Computed values

* AgTbLa$_{2}$ (Imm2, #44): GGA-PBEsol (remark: not the ground state) volumetric mass density 7.892 g/cc, average nearest-neighbor distance ⟨d$_{NN}$⟩ 3.146 Å, lattice parameter a 3.678 Å, unit cell dimension b 5.572 Å, cell length c 11.18 Å, shortest interatomic distance involving Ag 3.024 Å
* Ti$_{4}$VNbSi$_{2}$C$_{8}$ (Pm, #6): r²SCAN volumetric mass density 4.121 g/cc, average nearest-neighbor distance ⟨d$_{NN}$⟩ 1.943 Å, lattice parameter a 5.793 Å, unit cell dimension b 3.256 Å, cell length c 10.42 Å, angle between the a and c axes of the conventional cell 90.80 °
* PtSe$_{2}$ (R$\bar{3}$m, #166): r2SCAN+D3(BJ) volumetric mass density 8.682 g/cc, average nearest-neighbor distance ⟨d$_{NN}$⟩ 2.508 Å, lattice parameter a 3.693 Å, cell length c 17.15 Å, mean distance between the platinum site and the 6 closest atoms 2.508 Å; vs experimental value: PtSe2 (P-3m1): density 9.53 g/cm³
* B2 AlFe, ε_[110] = +2%, uniaxial: GGA-PBEsol volumetric mass density 5.908 g/cc, average nearest-neighbor distance ⟨d$_{NN}$⟩ 2.458 Å, distance from aluminum to the closest atom in its first coordination shell 2.458 Å, longest Al bond length in the first coordination shell 2.488 Å, average strain perpendicular to the loading direction -0.461 %; vs experimental value: unstrained AlFe (Pm-3m): density 5.6 g/cm³
* V3Te4 (C2/m): GGA-PBEsol volumetric mass density 7.470 g/cc, average nearest-neighbor distance ⟨d$_{NN}$⟩ 2.644 Å, lattice parameter a 14.01 Å, unit cell dimension b 3.562 Å, cell length c 6.572 Å, angle between the a and c axes of the conventional cell 115.9 °; vs experimental value: a = 14.099, b = 3.715, c = 6.687 Å (single crystal, single-crystal diffraction, on the paper's own axes)
* Hf$_{5}$C$_{4}$O (R$\bar{3}$m, #166): r²SCAN volumetric mass density 12.79 g/cc, average nearest-neighbor distance ⟨d$_{NN}$⟩ 2.271 Å, lattice parameter a 3.281 Å, cell length c 39.95 Å, mean distance between the hafnium site and the 6 closest atoms 2.317 Å
* VMo3Se6Te2 (P3m1): r2SCAN+D3(BJ) volumetric mass density 6.837 g/cc, average nearest-neighbor distance ⟨d$_{NN}$⟩ 2.551 Å, lattice parameter a 3.367 Å, cell length c 26.41 Å, mean distance between the vanadium site and the 6 closest atoms 2.573 Å
* GaMo$_{4}$C$_{2}$P (P$\bar{6}$m2, #187): r²SCAN volumetric mass density 8.068 g/cc, average nearest-neighbor distance ⟨d$_{NN}$⟩ 2.253 Å, lattice parameter a 3.154 Å, cell length c 12.15 Å, mean distance between the gallium site and the 6 closest atoms 2.801 Å
* CuScS$_{2}$ (R$\bar{3}$m, #166): HSE06 volumetric mass density 3.260 g/cc, average nearest-neighbor distance ⟨d$_{NN}$⟩ 2.253 Å, lattice parameter a 3.806 Å, cell length c 21.03 Å, d$_{avg}$ (S site to first-shell neighbours) 2.142 Å
* ZnCuCoSr (R3m, #160): r²SCAN volumetric mass density 5.504 g/cc, average nearest-neighbor distance ⟨d$_{NN}$⟩ 2.600 Å, lattice parameter a 4.241 Å, cell length c 16.01 Å, mean distance between the cobalt site and the 6 closest atoms 2.510 Å
* LiNGeO (R$\bar{3}$, #148): HSE06 volumetric mass density 3.374 g/cc, average nearest-neighbor distance ⟨d$_{NN}$⟩ 1.692 Å, lattice parameter a 13.33 Å, cell length c 6.311 Å, d$_{avg}$ (Ge site to first-shell neighbours) 1.950 Å
* AgGa6Sn (Amm2): GGA-PBEsol volumetric mass density 7.139 g/cc, average nearest-neighbor distance ⟨d$_{NN}$⟩ 2.871 Å, lattice parameter a 8.052 Å, unit cell dimension b 6.077 Å, cell length c 18.39 Å